DFT results

crystal	space group	system	theory	remark	result	experiment
Nb2MoAu	Ama2	-	r²SCAN	-	formation energy -0.04 eV/atom	-
Hf2SeS3	P-3m1	-	rev-vdW-DF2	-	volume 22.9 Å³/atom	-
KCr3S5	C2/m	-	r²SCAN	the magnetic order is undecided	net magnetic moment 0.67 μB/atom	-
Ta3VCoOs3	R-3m	-	r²SCAN	-	formation energy -0.30 eV/atom	-
BaFeO3	P63mc	-	r²SCAN+U	-	largest atomic moment 3.78 μB; magnetisation 0.00 T; lead of parallel spins over the best other order -21 meV per magnetic atom	BaFeO3 (cubic perovskite, Pm-3m): saturation moment per atom 0.7 μB (powder, in a saturating field, magnetisation)
Ag3Al2Te4I	Cm	-	r²SCANh	-	volume 31.9 Å³/atom	-
Cs2NiF6 (cesium hexafluoronickelate(IV))	Fm-3m	-	r²SCAN+U	-	formation energy -2.42 eV/atom	-
orthorhombic perovskite YbVO3	-	-	r²SCAN+U	-	volume 11.0 Å³/atom	volume 10.99 Å³/atom (diffraction)
CaNi5Si3	Cmcm	compare: mixture	PBE	-	band gap in PBE 0.00 eV	-
Y2O2S (yttrium oxysulfide)	P63/mmc	-	HSE06	-	calculated band gap 3.98 eV	Y2O2S (P-3m1): band gap 4.8 eV
Fr2PdBr2Cl2	Pmm2	-	r²SCAN+rVV10	-	formation energy -1.48 eV/atom	-
Nb2O2F3	C2/c	-	PBE	-	net magnetic moment 0.00 μB/atom	-
TeO3 (tellurium trioxide)	Pnma	-	r²SCAN	-	volume 11.8 Å³/atom	TeO3 (R-3c): volume 11.27 Å³/atom (diffraction)
CrMnFe4As2	Amm2	-	r²SCAN	-	energy above competing phases 45 meV/atom; states at Fermi level 0.45 per eV per atom	-
CaYO2(NO2)	Cmm2	-	HSE06	-	volume 14.9 Å³/atom	-
Hg4B6O11	C2	-	r²SCAN+rVV10	-	net magnetic moment 0.00 μB/atom	-
Ag3Cl2	F-43m	-	HSE06	-	volume 26.7 Å³/atom	-
YF3 (yttrium fluoride)	Cmcm	-	HSE06	-	calculated band gap 9.88 eV	-
GeSi2O6	I-42m	-	r²SCAN	-	density 2.19 g/cm³; energy above competing phases 58 meV/atom; cohesive energy 5.89 eV/atom	-
MnPdGe	P4/nmm	-	r²SCAN	-	largest atomic moment 3.76 μB; magnetisation 0.87 T; size of the spin polarisation at Fermi level 23 %; lead of parallel spins over the best other order 7 meV per magnetic atom	MnPdGe (P-62m): saturation moment per atom 1.167 μB (powder, 6 K, saturation magnetization)
CuScS2	P3m1	-	r²SCAN	-	volume 18.1 Å³/atom	volume 18.40 Å³/atom (diffraction)
Mg5O3(TeO3)2	R32	-	r²SCAN+rVV10	-	formation energy -2.27 eV/atom	-
CsTlF4	P4/mmm	-	r²SCAN+rVV10	-	net magnetic moment 0.00 μB/atom	-
LuSF	P4/nmm	-	r²SCAN	-	volume 15.4 Å³/atom	LuSF (R-3m): volume 18.72 Å³/atom (diffraction)